Calculated properties

compound & space group & case & method & remark & result & measured \\
\hline
LaTaO4 & Cmc21 & Ir substituting for Ta, 1 in 4 & HSE06 & - & computed widest DOS gap near the Fermi level EF 1.945 eV; computed occupied-unoccupied gap 1.945 eV; total magnetization of the cell 2 μ_B & - \\
MgCd2SeTe2 & P1 & S-for-Se substitution (next to 2 Cd and 2 Mg), 1-in-6 replacement & B3LYP & - & computed widest DOS gap near the Fermi level EF 2.151 eV; computed occupied-unoccupied gap 2.151 eV & - \\
Rb2KTeH & P4/mmm & neutral H vacancy, 40 atoms per supercell & HSE06 & - & computed widest DOS gap near the Fermi level EF 1.754 eV; computed occupied-unoccupied gap 1.239 eV; total magnetization of the cell 1 μ_B; maximum spin magnetic moment on a single atom 0.021 μ_B & - \\
Ga2AlN2P & Imm2 & neutral Al vacancy, 30 atoms per supercell & PBEsol & doubtful & computed widest DOS gap near the Fermi level EF 0.619 eV & - \\
Zn4S2SeTe & P3m1 & - & HSE06@PBE & - & computed widest DOS gap near the Fermi level EF 1.106 eV; computed occupied-unoccupied gap 1.106 eV & - \\
Cd4Hg3Te7 & C2 & S-for-Te substitution (site 5 of 7), 1-in-14 replacement & HSE06 & - & computed widest DOS gap near the Fermi level EF 0.691 eV; computed occupied-unoccupied gap 0.691 eV & - \\
BaLa2ZnS5 & I4/mcm & - & PBEsol+SOC & - & computed widest DOS gap near the Fermi level EF 1.244 eV; computed occupied-unoccupied gap 1.244 eV & - \\
FrPbCO3F & P-6m2 & neutral Fr vacancy, 28 atoms per supercell & DD-RSH-CAM & doubtful: the k-mesh, or the interpolation on it, may be too coarse & computed widest DOS gap near the Fermi level EF 5.409 eV & - \\
In3GaP4 & Pmm2 & - & TASK & - & computed widest DOS gap near the Fermi level EF 1.881 eV; computed occupied-unoccupied gap 1.881 eV & In0.75Ga0.25P (P63mc): band gap 1.6 eV (nanostructure, 10 K, photoluminescence assigned to band-to-band emission) \\
MgCd2Zn4O7 & Cm & neutral O vacancy (site 4 of 7), 42-atom cell & DD-r2SCANH & - & computed widest DOS gap near the Fermi level EF 2.208 eV; computed occupied-unoccupied gap 2.208 eV & - \\
Li2MgSi & F-43m & - & HISS & - & computed widest DOS gap near the Fermi level EF 0.585 eV; computed occupied-unoccupied gap 0.585 eV & - \\
KNa2Ag3P2 & R-3m & - & LDA & - & computed widest DOS gap near the Fermi level EF 0.357 eV; computed occupied-unoccupied gap 0.357 eV & - \\